Calculated properties

| crystal | space group | case | expt. | theory | remark | cell volume per atom [Å3/atom] |
|---|---|---|---|---|---|---|
| A15 Nb$_{3}$Au | - | - | volume 17.56 Å³/atom (diffraction) | PBEsol | - | 17.3 |
| Hf$_{3}$FeIr$_{2}$ | P4/mmm | (001)-plane biaxial strain: -1.2% | - | SOGGA | - | 16.2 |
| Ti$_{2}$MoAl | P4/mmm | - | - | HSE06 | - | 15.9 |
| uranium trialuminide | Pm$\bar{3}$m | ε_[001] = +2.25%, uniaxial | unstrained UAl3 (Pm-3m): volume 19.23 Å³/atom (diffraction) | LDA | not the ground state | 18.6 |